{"formula": "Cu3IrAl8", "sg": "Pm-3m", "xc": "r2SCAN+SOC", "density of states within about 0.4 eV of the Fermi level [states/eV per atom]": 0.382}
{"formula": "zirconium tungsten titanium carbide (Zr2WTi2C5)", "sg": "R-3m, #166", "xc": "GGA-PBEsol", "density of states within about 0.4 eV of the Fermi level [states/eV per atom]": 0.258}
{"formula": "Sc6Ag2Ga3Sn", "sg": "I4mm", "xc": "HSE", "density of states within about 0.4 eV of the Fermi level [states/eV per atom]": 0.511}
{"formula": "Zr2FeNi9 intermetallic", "sg": "P4/mmm, #123", "xc": "r²SCAN", "density of states within about 0.4 eV of the Fermi level [states/eV per atom]": 0.353, "spin polarisation near the Fermi level [%]": -47.74, "largest spin moment on one atom [μB]": 3.348}
{"formula": "TaCo", "sg": "Pmma", "case": "on the lattice of TaIr", "xc": "v2-sregTM", "density of states within about 0.4 eV of the Fermi level [states/eV per atom]": 1.152}
{"formula": "cobalt platinum nickel silicide (CoPtNi4Si6)", "sg": "Pmm2, #25", "xc": "HSE", "density of states within about 0.4 eV of the Fermi level [states/eV per atom]": 0.140}
{"formula": "HfZr3STe7", "sg": "P3m1", "xc": "HSE12", "density of states within about 0.4 eV of the Fermi level [states/eV per atom]": 0.119}
{"formula": "CoRh3Bi4P4", "sg": "P1", "case": "-3% biaxial strain in the (100) plane", "xc": "r²SCAN", "remark": "doubtful: the average over energy may be far from the value at the Fermi level itself, and can even change the other way", "density of states within about 0.4 eV of the Fermi level [states/eV per atom]": 0.193}
{"formula": "Mo3TiS2Te6", "sg": "P3m1, #156", "xc": "rev-vdW-DF2", "density of states within about 0.4 eV of the Fermi level [states/eV per atom]": 0.362}
{"formula": "Ta15Ru intermetallic", "sg": "Pm-3m, #221", "case": "at 2.5 GPa", "xc": "SCAN+rVV10", "density of states within about 0.4 eV of the Fermi level [states/eV per atom]": 1.132}
{"formula": "dinickel silicide", "sg": "Pnma, #62", "case": "uniaxial strain ε = +2% along [010]", "xc": "r2SCAN+rVV10", "density of states within about 0.4 eV of the Fermi level [states/eV per atom]": 0.406, "energy relative to the unstrained cell [meV/atom]": 3.414, "uniaxial stress, positive in tension [GPa]": 5.146}
{"formula": "In5AsAlP7", "sg": "R3m, #160", "xc": "GGA-PBEsol", "density of states within about 0.4 eV of the Fermi level [states/eV per atom]": 0.145}
{"formula": "Ba3Sr3Pb2SbGe3", "sg": "C2", "xc": "HSE12s", "density of states within about 0.4 eV of the Fermi level [states/eV per atom]": 0.450}
{"formula": "B2Al5As4Bi3", "sg": "R3m, #160", "xc": "SCAN+rVV10", "density of states within about 0.4 eV of the Fermi level [states/eV per atom]": 0.120}
{"formula": "C26H12Br4GaS14", "sg": "P2_1/m, #11", "case": "+1.6% biaxial strain parallel to (001)", "xc": "r2SCAN+D3(BJ)", "density of states within about 0.4 eV of the Fermi level [states/eV per atom]": 0.059}
{"formula": "titanium vanadium nickel silicide (TiVNi2Si4)", "sg": "P4/mmm, #123", "case": "33% unlike-species pairs, P4/mmm ordering", "xc": "GGA-PBEsol", "density of states within about 0.4 eV of the Fermi level [states/eV per atom]": 0.600, "spin polarisation near the Fermi level [%]": 10.25, "largest spin moment on one atom [μB]": 0.634}
{"formula": "ordered PbTe0.5Se0.5", "sg": "P4mm, #99", "xc": "TM", "density of states within about 0.4 eV of the Fermi level [states/eV per atom]": 0.295}
{"formula": "Ag10Au2In3Bi", "sg": "Pmmm", "xc": "GGA-PBEsol", "density of states within about 0.4 eV of the Fermi level [states/eV per atom]": 0.311}
{"formula": "palladium copper antimonide (Pd2CuSb)", "sg": "Immm, #71", "xc": "DFT-LDA", "density of states within about 0.4 eV of the Fermi level [states/eV per atom]": 0.445}
{"formula": "C4H9As7", "sg": "P2_1/m, #11", "xc": "r2SCAN+D3(BJ)", "density of states within about 0.4 eV of the Fermi level [states/eV per atom]": 0.088}
{"formula": "Sr2HfZrP4", "sg": "P2/m", "case": "P2/m order with 46% unlike pairs", "xc": "GAM", "density of states within about 0.4 eV of the Fermi level [states/eV per atom]": 0.137}
{"formula": "Ni8CuRhAl10 intermetallic", "sg": "I4/mmm, #139", "case": "+4.5% biaxial strain parallel to (001)", "xc": "r²SCAN", "density of states within about 0.4 eV of the Fermi level [states/eV per atom]": 0.408, "energy relative to the unstrained cell [meV/atom]": 26.89, "mean in-plane stress, positive in tension [GPa]": 8.219}
{"formula": "ordered In0.75Al0.25B2", "sg": "P6/mmm, #191", "xc": "DFT-LDA", "density of states within about 0.4 eV of the Fermi level [states/eV per atom]": 0.286}
{"formula": "Ni5PdTe6Se2", "sg": "R3m, #160", "case": "(0001)-plane biaxial strain: +2%, cell clamped out of plane", "xc": "r²SCAN", "density of states within about 0.4 eV of the Fermi level [states/eV per atom]": 0.614, "energy relative to the unstrained cell [meV/atom]": 8.889, "mean in-plane stress, positive in tension [GPa]": 3.372}
{"formula": "CrGa", "sg": "Pm-3m", "xc": "PBEsol+SOC", "density of states within about 0.4 eV of the Fermi level [states/eV per atom]": 0.925, "largest spin moment on one atom [μB]": 2.897, "largest orbital moment on one atom, in size [μB]": 0.008}
{"formula": "V5B6", "sg": "Cmmm", "case": "+2.4% biaxial strain in the (001) plane", "xc": "TM", "density of states within about 0.4 eV of the Fermi level [states/eV per atom]": 0.393}
{"formula": "scandium tin phosphide (Sc3SnP2)", "sg": "P6_3/mmc, #194", "xc": "WC", "density of states within about 0.4 eV of the Fermi level [states/eV per atom]": 0.283}
{"formula": "hafnium telluride (Hf2Te)", "sg": "C2/m, #12", "case": "+2% biaxial strain parallel to (001)", "xc": "r²SCAN", "density of states within about 0.4 eV of the Fermi level [states/eV per atom]": 0.662, "energy relative to the unstrained cell [meV/atom]": 9.487, "mean in-plane stress, positive in tension [GPa]": 3.051}
{"formula": "Au2Pd10SeS", "sg": "I4/mmm, #139", "case": "uniaxial strain ε = +1% along [001]", "xc": "GGA-PBEsol", "density of states within about 0.4 eV of the Fermi level [states/eV per atom]": 0.640, "energy relative to the unstrained cell [meV/atom]": 0.547, "uniaxial stress, positive in tension [GPa]": 1.235}
{"formula": "Mn2Ga5 intermetallic", "sg": "P4/mbm, #127", "case": "-3% biaxial strain parallel to (001)", "xc": "r²SCAN", "density of states within about 0.4 eV of the Fermi level [states/eV per atom]": 0.335, "spin polarisation near the Fermi level [%]": 7.93, "largest spin moment on one atom [μB]": 2.809, "mean in-plane stress, positive in tension [GPa]": -8.179, "measured": "unstrained Mn2Ga5 (P4/mbm): ordered moment 1.777 μB (for Mn, neutron diffraction)"}
{"formula": "PtCo2Ni2Si10", "sg": "R3m", "case": "at 3 GPa", "xc": "r²SCAN", "density of states within about 0.4 eV of the Fermi level [states/eV per atom]": 0.192}
{"formula": "platinum aluminum gallium arsenide (Pt10AlGaAs2)", "sg": "I4/mmm, #139", "xc": "HSE", "density of states within about 0.4 eV of the Fermi level [states/eV per atom]": 0.122, "shear modulus (Hill average) [GPa]": 78.19, "Young's modulus (Hill average) [GPa]": 210.3, "elastic constant C11 [GPa]": 368.0, "elastic constant C12 [GPa]": 132.7, "elastic constant C13 [GPa]": 181.2}